Calculated properties

HfTl2Br2I4 [C2/m] | HSE06 | volume per atom 40.4 Å³/atom
TiAgScS4 [Imma] | r²SCAN | volume per atom 20.6 Å³/atom
Ni4Co2Fe [Cm] | PET-OMat-S (machine-learned potential) | volume per atom 10.9 Å³/atom
Rh5Si3 [Pbam] | MACE-MPA-0 (machine-learned potential) | volume per atom 13.5 Å³/atom
SnCdCu2Te4 [Fmm2] | r²SCAN | volume per atom 30.3 Å³/atom
TiO2(B) [C2/m] | HSE06 | volume per atom 11.8 Å³/atom; vs expt.: TiO2 (P42/mnm): volume 10.38 Å³/atom (diffraction)
cubic AlLaO3 | HSE06 | volume per atom 10.8 Å³/atom; vs expt.: volume 11.08 Å³/atom (diffraction)
CuNb2CS2 [P3m1] | SevenNet-0 (machine-learned potential) | volume per atom 14.9 Å³/atom
Sn2Ir2Ba [P4/nmm] | PBEsol | volume per atom 22.7 Å³/atom
Sn2Rh3CoSc2 [Fmmm] | PBEsol | volume per atom 15.8 Å³/atom
Y4Co4InGa [C2] | MACE-MPA-0 (machine-learned potential) | volume per atom 19.3 Å³/atom
NpTe [Fm-3m] | MACE-MPA-0 (machine-learned potential) | volume per atom 30.0 Å³/atom
MgKSbBr2Cl4 [C2] | OFR2 | volume per atom 29.7 Å³/atom
Al4IrCo3 [Pmmm] | HSE06 | volume per atom 11.8 Å³/atom
BiSb2As5Te6 [Pm] | r²SCAN | volume per atom 29.7 Å³/atom
ordered Cd0.4Zn0.6S0.4Se0.6 [Imm2] | HSE06 | volume per atom 24.0 Å³/atom
CaYS2 [C2/m] | SG4 | volume per atom 21.0 Å³/atom
Pd3B2 [R-3c] | MS-B86bl | volume per atom 11.9 Å³/atom
orthorhombic W3In2O12 | r²SCAN | volume per atom 18.8 Å³/atom; vs expt.: volume 18.38 Å³/atom (diffraction)
ScGa5N6 [C2/m] | PBEsol | volume per atom 9.7 Å³/atom
Zr2YN3 [P-3m1] | PET-MAD-S 1.6 (machine-learned potential) | volume per atom 12.8 Å³/atom
VCs3O2S2 [Imm2] | MACE-MPA-0 (machine-learned potential) | volume per atom 33.0 Å³/atom
BiPd7Te2 [I4/mmm] | r²SCAN | volume per atom 19.0 Å³/atom
Mg2Si [P-62m] | PET-MAD-S 1.6 (machine-learned potential) | volume per atom 19.4 Å³/atom; vs expt.: Mg2Si (Fm-3m): volume 21.34 Å³/atom (diffraction)
Pb4Sb2O [I4mm] | TM | volume per atom 27.8 Å³/atom
Ga5InTeSe5 [Cm] | r2SCAN+D3(BJ) | volume per atom 26.4 Å³/atom
AuPt3Sb8 [R-3] | r²SCAN | volume per atom 23.5 Å³/atom
Zr5HfC3O2 [Cm] | HSE06 | volume per atom 13.5 Å³/atom
SrTaF7 [P21/m] | r²SCAN | volume per atom 13.1 Å³/atom
Pd12Rh2Co [C2/m] | PBEsol (remark: doubtful: it relaxed to a cell whose proportions differ from the given one's by over 8%) | volume per atom 14.2 Å³/atom
ZnMgSrSb2O8 [P3] | r²SCAN | volume per atom 17.2 Å³/atom
Ru3W [I4/mmm] | MACE-MPA-0 (machine-learned potential) | volume per atom 14.6 Å³/atom